{"formula": "CaZnSn", "sg": "P63/mmc", "case": "(0001) surface", "xc": "r²SCAN", "specific surface energy [J/m²]": 0.8}
{"formula": "Rb2Au5In3", "sg": "C2/m", "case": "(011) surface", "xc": "r²SCAN", "WF [eV]": 3.3}
{"formula": "BaSe3", "sg": "P-42_1m", "lab value": "volume 28.15 Å³/atom (diffraction)", "xc": "r2SCAN+rVV10", "volume [Å^3/atom]": 28}
{"formula": "La2Co2Rh3B4", "sg": "Fmmm", "xc": "r²SCAN", "remark": "the magnetic order is undecided", "total magnetic moment per atom [μB per atom]": 0.0}
{"formula": "MgCaSi", "sg": "Pnma", "lab value": "band gap 0.26 eV (photoemission)", "xc": "HSE06", "calculated band gap Eg [eV]": 0.3}
{"formula": "CoMoTi4", "sg": "Cmmm", "xc": "r²SCAN", "theoretical density [g/cm3]": 6.14, "signed distance to the hull of all other phases (positive above) [meV atom⁻¹]": 60, "E_coh per atom [eV per atom]": 4.97, "Fermi-level density of states [per eV per atom]": 0.59}
{"formula": "SnLi2S3", "sg": "C2/c", "xc": "r²SCAN", "total magnetic moment per atom [μB per atom]": 0.0}
{"formula": "Ni3Ca5", "sg": "C2/m", "xc": "r²SCAN", "formation energy [eV per atom]": 0.0}
{"formula": "NiB4", "sg": "R-3m", "xc": "r²SCAN", "theoretical density [g/cm3]": 4.65, "signed distance to the hull of all other phases (positive above) [meV atom⁻¹]": 65, "E_coh per atom [eV per atom]": 5.92, "Fermi-level density of states [per eV per atom]": 0.16}
{"formula": "NbIrSr2O6", "sg": "C2/m", "xc": "r²SCAN", "theoretical density [g/cm3]": 7.32, "signed distance to the hull of all other phases (positive above) [meV atom⁻¹]": 4, "E_coh per atom [eV per atom]": 6.04}
{"formula": "GaAg2LaGe", "sg": "P4/nmm", "xc": "r²SCAN", "elastic shear modulus [GPa]": 36, "modulus of elasticity [GPa]": 96}
{"formula": "CuCrZrSe4", "sg": "Imma", "case": "(110) surface", "xc": "r²SCAN", "specific surface energy [J/m²]": 0.5}
{"formula": "AlLiRb2F6", "sg": "Fm-3m", "xc": "r²SCAN", "elastic shear modulus [GPa]": 18, "modulus of elasticity [GPa]": 48}
{"formula": "alpha-ScO(OH)", "sg": "Pnma", "lab value": "ScO(OH) (orthorhombic, Cmcm): density 3020 kg/m³", "xc": "r2SCAN+rVV10", "theoretical density [g/cm3]": 3.31, "signed distance to the hull of all other phases (positive above) [meV atom⁻¹]": -8, "E_coh per atom [eV per atom]": 5.93}
{"formula": "Fe5Co6Ge", "sg": "Immm", "xc": "r²SCAN", "formation energy [eV per atom]": -0.2}
{"formula": "Ni3K4O6", "sg": "P1", "xc": "r2SCAN+U", "formation energy [eV per atom]": -1.3}
{"formula": "HfZn2O4", "sg": "C2/m", "xc": "r2SCAN+rVV10", "total magnetic moment per atom [μB per atom]": 0.0}
{"formula": "InAu2Ag2", "sg": "C2/m", "xc": "r²SCAN", "B0 [GPa]": 112}
{"formula": "Tl2HgSnS4", "sg": "I-42m", "case": "(110) surface", "xc": "r²SCAN", "remark": "may be polar", "specific surface energy [J/m²]": 0.6}
{"formula": "VTcOF5·4H2O", "sg": "P21", "xc": "r2SCAN+U+rVV10", "volume [Å^3/atom]": 9}
{"formula": "Al4Fe3Mn2", "sg": "C2/m", "xc": "r²SCAN", "formation energy [eV per atom]": -0.2}
{"formula": "In3AgSb2Te2", "sg": "Fmm2", "case": "spin-restricted", "xc": "r²SCAN", "theoretical density [g/cm3]": 5.66, "E_coh per atom [eV per atom]": 2.74}
{"formula": "CON6", "sg": "Pnma", "case": "(210) surface", "xc": "r2SCAN+rVV10", "specific surface energy [J/m²]": 0.1}
{"formula": "La3Au3Bi4", "sg": "I-43d", "case": "(111) surface", "xc": "r²SCAN", "specific surface energy [J/m²]": 0.9}